Crystal, Symmetry, Theory, Result, expt.
MoNi5, "Cmmm, No. 65", r²SCAN, ΔE_f 0.01 eV atom⁻¹, -
lead monoxide, "P213, No. 198", PET-OMat-S (machine-learned potential), V/N 20.9 Å³/atom, "PbO (P4/nmm): volume 19.64 Å³/atom (2 K, diffraction)"
KSrCO3F, "P-6m2, No. 187", GW (G₀W₀@PBE), calculated electronic band gap 6.75 eV, "optical gap 6.36 eV (single crystal, UV transmission cut-off wavelength)"
ZnYPd2, "P4/mmm, No. 123", PBEsol, ρ × λ (directional average) 12.63 10⁻¹⁶ Ω m²; basal-plane ρλ 12.89 10⁻¹⁶ Ω m²; ρλ along the c-axis 12.13 10⁻¹⁶ Ω m²; VRH Poisson's ratio 0.380; aggregate compressional wave velocity V_P 4.266 km s⁻¹; v_t (polycrystal) 1.879 km s⁻¹, -